Calculated properties

K4ZnP2 (space group R-3m)
functional: r2SCAN
density: 1.97 g/cm³
cohesive energy: 2.19 eV/atom

Sr3UO6 (space group P21/c)
functional: r2SCANh
volume: 16.1 Å³/atom
lab value: volume 16.09 Å³/atom (diffraction)